With r²SCAN, we obtain for B substituting for Si (site 1 of 3) in Ge5Si3 (R3m) (1 in 12) (remark: doubtful: it includes the strain energy of another functional's geometry) a substitution energy E_sub of 1.07 eV.

Calculations on the (100) face of t-HfO₂ (slab thickness = 3.6 Å) with HSE06@PBE yield a CBM depth below vacuum of 1.60 eV. As measured, HfO2 (phase not stated) has an electron affinity of 2.5 eV.

With GGA-PBEsol, we obtain for a two-dimensional crystal of HfSn₃Se₆S₂ an E_vac − E_VBM of 6.07 eV.

Calculations on the (110) face of PbSnTe₂ (P4/mmm) (slab thickness = 6.4 Å) with GGA-PBEsol yield a surface energy per unit area of 0.18 J m⁻².

With HSE06@PBE, we obtain for the (101̄0) face of In₃AlGa₂N₆ (P31m) (slab thickness = 15.2 Å) a theoretical direct band gap of 1.620 eV.

With GGA-PBEsol, we obtain for a Hᵢ[0] center in rock-salt YBi (32-atom host supercell) a greatest distance moved by any host atom of 0.271 Å.

With r²SCAN, we obtain for the (100) face of SnO₂ (I4/m) (slab thickness = 16.2 Å) a CBM depth below vacuum of 6.52 eV. Measurements on SnO2 (rutile, P42/mnm) find an electron affinity of 4.5 eV (approximate, from conduction band minimum versus vacuum).

Calculations on the (100) face of Pd₂GaSb (Pmn2₁) (slab thickness = 3.7 Å) with GGA-PBEsol yield a DOS within ~0.2 eV of EF of 0.489 states/eV per atom.

Calculations on the (110) surface of MnFe2Co (P4mm) (7.9 Å film) with RPBE yield an E_vac − EF of 4.61 eV.

Calculations on a Cr_Mn center in Ba₂MnO₃ (C2/c) (substitution level 1/4) with BLYP (remark: not the ground state) yield a total spin moment ms of the cell of 19 μ_B and a maximum site-projected spin moment of 4.195 μ_B.

Calculations on a Cu_Mo[0] center (next to 12 Al) in Mo₂CuAl₅ (P4/mmm) (32-atom host supercell) with GGA-PBEsol yield an avg. 1NN radial relaxation around the defect (+ outward, − inward) of 0.001 Å and a greatest distance moved by any host atom of 0.096 Å.

Calculations on the (10-11) surface of NiFe (R-3m) (6.4 Å film) with r²SCAN yield a DOS within ~0.2 eV of EF of 0.835 states/eV per atom, a spin polarisation of the electronic states near the Fermi level of -66.86 % and a maximum site-projected spin moment of 2.935 μ_B.

Calculations on a C_N center (next to 4 Nb and 2 Ti) in TiNbN₂ (Pmm2) (dopant: C, 25%) with WC yield a DOS within ~0.4 eV of EF of 0.656 states/eV per atom.

With HSEsol, we obtain for the (110) face of ordered PbS₀.₅Se₀.₅ (P4/mmm) (slab thickness = 9.0 Å) a theoretical direct band gap of 1.054 eV. Experimentally, bulk PbS0.5Se0.5 (alloy, Fm-3m) has a band gap of 0.33 eV (300 K).

Calculations on the (110) face of LiAlF₄ (P4̄3m) (slab thickness = 5.9 Å) with HSE06@PBE yield a CBM depth below vacuum of 2.61 eV.

With GGA-PBEsol, we obtain for the (010) face of In₂O₃ (Pbcn) (slab thickness = 5.5 Å) a surface energy per unit area of 1.35 J m⁻².